First-principles data

compound, symmetry, case, method, remark, result, experimental value
Bi3La5, "P63/mcm, hexagonal", (0001) slab, RPBE, -, adsorption energy of intact N2 (RPBE) -3.14 eV, -
BiSnNi5, "Cmcm, orthorhombic", -, r²SCAN, -, volume 14.9 Å3/atom, -
Sc3BiO6, "Ia-3, cubic", (111) slab, r²SCAN, -, surface energy per unit area 0.71 J/m2, -
rock-salt scandium monoxide, -, -, r²SCAN, -, mass density 4.62 g/cm³; energy relative to the most stable decomposition products 99 meV/atom; cohesive energy Ec 6.54 eV/atom; N(EF) 0.45 per eV per atom, -
Mg7Rb2Te8, "P-4m2, tetragonal", -, r2SCAN+rVV10, -, formation energy from the elements -1.05 eV/atom, -
gallium telluride, "P-3m1, trigonal", -, r2SCAN+rVV10, -, bulk modulus K 26 GPa, GaTe (C2/m): bulk modulus = 30 GPa (lattice constants under pressure)
Al6AgLa11B60, "Pmm2, orthorhombic", -, r²SCAN, -, formation energy from the elements -0.57 eV/atom, -
Ta3MnO6, "C2/m, monoclinic", -, r²SCAN, -, formation energy from the elements -2.58 eV/atom, -
MoSi2N4, "P63/mmc, hexagonal", -, r²SCAN, -, volume 10.4 Å3/atom, -
Hf3GeB4, "P-6m2, hexagonal", (11-20) slab, r²SCAN, -, surface energy per unit area 2.66 J/m2, -
BiScO4, I41md, -, r2SCAN+rVV10, -, mass density 6.85 g/cm³; energy relative to the most stable decomposition products 40 meV/atom; cohesive energy Ec 5.21 eV/atom, -
Ga6CuRh3, "P3m1, trigonal", -, r²SCAN, -, mass density 8.56 g/cm³; energy relative to the most stable decomposition products 38 meV/atom; cohesive energy Ec 4.21 eV/atom; N(EF) 0.36 per eV per atom, -
GaZn9Mg2Se12, "Pm, monoclinic", -, r2SCANh, -, formation energy from the elements -0.93 eV/atom, -
YRb3F6, "Ia-3, cubic", -, r2SCAN+rVV10, -, bulk modulus K 32 GPa, -
vanadium arsenide, "I41md, tetragonal", -, r2SCAN+rVV10, the magnetic order is undecided, max. atomic moment 0.68 μ_B; μ_0M_s 0.00 T; Fermi-level spin polarization magnitude 0.00 %; magnetic energy difference ΔE = E_other − EFM (lowest-energy other order) -4 meV per magnetic atom, -
Be2Si2BAs5, I-42d, -, r2SCAN+rVV10, -, net spin moment 0.00 μ_B/atom, -